We ran DFT-LDA on rhombohedral MoSeTe (space group R3m, #160) (+1.2% biaxial strain in the (0001) plane) and found that its wavenumber of the lowest-lying optical phonon at the Brillouin zone centre (negative if imaginary) is 140.4 cm⁻¹.
When trigonal ordered CuIn0.5Ga0.5O2 (space group P-3m1, #164) is calculated with DFT (PBE), the shear modulus (VRH average) is 41.62 GPa, the E_VRH is 112.8 GPa, the elastic tensor component C11 is 171.6 GPa, the elastic tensor component C12 is 78.18 GPa and the elastic tensor component C13 is 94.98 GPa.
When hexagonal BiVSe4 (space group P-6m2, #187) is calculated with DFT (PBE) (remark: doubtful: it includes the strain energy of another functional's geometry), the heat of formation is -0.2 eV/atom.
When trigonal In3Ga2AlN6 (space group P3m1, #156) is calculated with WC (remark: doubtful: it includes the strain energy of another functional's geometry), the heat of formation is -0.5 eV/atom.
When NaEuGa6 (space group P4/mmm) is calculated with MACE-MPA-0 (machine-learned potential), the heat of formation is -0.2 eV/atom.
When InB3N2P2 (space group Cm) is calculated with revPBE+D3(BJ) (remark: doubtful: it includes the strain energy of another functional's geometry), the heat of formation is -0.1 eV/atom.
We ran DFT (PBEsol) on monoclinic Ge4Bi3SbTe10 (space group Pm, #6) (remark: doubtful) and found that its heat of formation is -0.1 eV/atom.
We ran optB86b-vdW on SnSi5 (space group Imm2) (at 1 GPa) (remark: doubtful) and found that its average electron effective mass is 0.27 mₑ.
We ran DFT (PBE) on monoclinic Pb6OTe5 (space group C2/m, #12) and found that its harmonic mean of the directional hole effective masses is 0.194 mₑ.
When MgCu2-type CaAl2 is calculated with DFT-LDA, the average volume per atom is 20 Å³/atom. Experiment gives CaAl2 (Fd-3m) a volume of 21.49 Å³/atom (diffraction).
We ran DFT (PBE) on orthorhombic TiMnO4 (space group Cmmm, #65) and found that its average volume per atom is 10 Å³/atom.
We ran PET-OMAD-S (machine-learned potential) on CuAu-ordered CuInS2 (+2% uniaxial strain along [100]) (remark: without LO-TO splitting) and found that its maximum zone-center phonon frequency (no LO-TO splitting) is 296 cm⁻¹. In experiments on unstrained CuInS2 (I-42d), the highest zone-centre phonon is 328 cm⁻¹ (infrared spectroscopy).
We ran optB88-vdW on rhombohedral GeZrN2 (space group R-3m, #166) and found that its average volume per atom is 13 Å³/atom.
When cubic LaFeO3 (space group Pm-3m) is calculated with revPBE, the magnetic moment per atom is 0.7 μ_B/atom. When LaFeO3 (orthorhombic perovskite, Pnma) is measured, the saturation moment per atom is 0.0088 μB (single crystal, in a saturating field, weak ferromagnetic moment of canted antiferromagnet, bulk).
When 6H-GeC (started as P63mc) is calculated with GFN1-xTB (tight binding), the calculated minimum direct band gap is 3.018 eV.
When tetragonal YHF2 (space group P4/mmm, #123) is calculated with MS2, the average volume per atom is 20 Å³/atom.